First-principles data

At the DFT (PBE) level, TiNb2TaSi4 (Pmm2) shows a formation energy of -0.37 eV/atom.
At the PET-OMat-S (machine-learned potential) level, Ta3Sn3C4Ge2 (P3m1) (remark: doubtful: it includes the strain energy of another functional's geometry) shows a formation energy of 0.50 eV/atom.
At the DFT (PBEsol) level, HfSi4C5 (R3m) shows a formation energy of -0.14 eV/atom.
According to DFT (PBEsol), sodium metatantalate (NaTaO3) (R3c) has a formation energy of -2.73 eV/atom. In experiments on NaTaO3 (orthorhombic perovskite, Pnma), the formation enthalpy is -1378 kJ/mol (powder, 298 K, oxide melt solution calorimetry with thermochemical cycle).
At the rev-vdW-DF2 level, Cd2SbI (R-3m) (remark: doubtful: it includes the strain energy of another functional's geometry) shows a formation energy of -0.26 eV/atom.
At the r2SCAN meta-GGA level, NiPtFe2 (Cmmm) (remark: doubtful: it includes the strain energy of another functional's geometry) shows a formation energy of -0.19 eV/atom.
According to DFT (PBEsol), Ag2HCl (R-3m) has a formation energy of -0.06 eV/atom.
According to PET-MAD-S 1.6 (machine-learned potential), ZrTiH2 (Pm) has a formation energy of -0.41 eV/atom.